DFT results

crystal  space group  system  theory  remark  result  lab value
PbSrHfTiO6  F-43m  -  WC  doubtful  hole eff. mass (directional harmonic avg.) 1.422 m₀  -
CdZnS2  P3m1  +1% biaxial strain in the (10-10) plane  MACE-MPA-0 (machine-learned potential)  -  strain energy 1.407 meV per atom; average of the two in-plane principal stresses (tension taken as positive) 0.966 GPa  -
NaLuS2  R-3m  -  DFT-PBE  -  atomic volume 22 A^3/atom  volume = 21.69 Å³/atom (300 K, diffraction)
W3MoTe8  P-6m2  -2.4% uniaxial strain along [11-20]  HSE06@PBE  -  computed energy band gap 1.1 eV  -
Zn5S4Se  Imm2  -  DFT (r2SCAN)  -  formation energy from the elements -1.0 eV/atom  -
YScAlN3  Imm2  at 8 GPa  MACE-MPA-0+D3(BJ) (machine-learned potential)  -  atomic volume 11 A^3/atom  -
W3MnCo4P4  Pm  -1.6% biaxial strain in the (010) plane  DFT-PBEsol  doubtful  average of the two in-plane principal stresses (tension taken as positive) -5.290 GPa  -
Nb2WCN2  I4mm  -  MS2  doubtful: it includes the strain energy of another functional's geometry  formation energy from the elements -0.5 eV/atom  -